When Mg3Sb2 (P-3m1) (+1% biaxial strain in the (11-20) plane) is calculated with PBEsol+D3(BJ) (remark: doubtful: the gap is so narrow that the bands may be crossed or inverted), the calculated direct gap Eg,dir is 1.277 eV.
We ran DFT-r2SCAN on Nb3AsP2 (C2) (+1.6% biaxial strain in the (100) plane) and found that its cell volume per atom is 16.9 Å³/atom.
Experiment gives Al2SiO5 (Pnnm) a = 7.799, b = 7.905, c = 5.559 Å (295 K, diffraction, on the paper's own axes) and a density of 3.2 g/cm³ (andalusite). When Al2SiO5 (Pnnm) is calculated with DFT-r2SCAN, the unit cell dimension a is 7.783 Å, the b is 7.892 Å, the c-axis length is 5.558 Å, the density ρ is 3.152 g/cm³, the avg. NN distance rNN is 1.701 Å and the shortest interatomic distance involving Al is 1.814 Å.
When SnPtS2Se2 (Pm) (+4.5% biaxial strain in the (001) plane) is calculated with PBE+D3(BJ), the cell volume per atom is 21.5 Å³/atom.
When W4S3Se5 (P3m1) (+1.5% uniaxial strain along [0001]) is calculated with rev-vdW-DF2, the hole eff. mass (directional harmonic avg.) is 0.946 m₀, the E(ε) − E(0) is 0.498 meV atom⁻¹ and the uniaxial normal stress (compression negative) is 0.654 GPa.
We ran DFT-PBE on Fe3Co2 (C2/m) (+2% biaxial strain in the (010) plane, other dimensions held) and found that its avg. NN distance rNN is 2.481 Å, its d_min(Co–first shell) is 2.480 Å and its longest Co bond length in the first coordination shell is 2.509 Å.
When CsFeBO3 (P212121) is calculated with PBE+U, the formation energy from the elements is -2.23 eV/atom.
We ran DFT-PBE on Y3AlN4 (R-3m) and found that its formation energy from the elements is -1.41 eV/atom.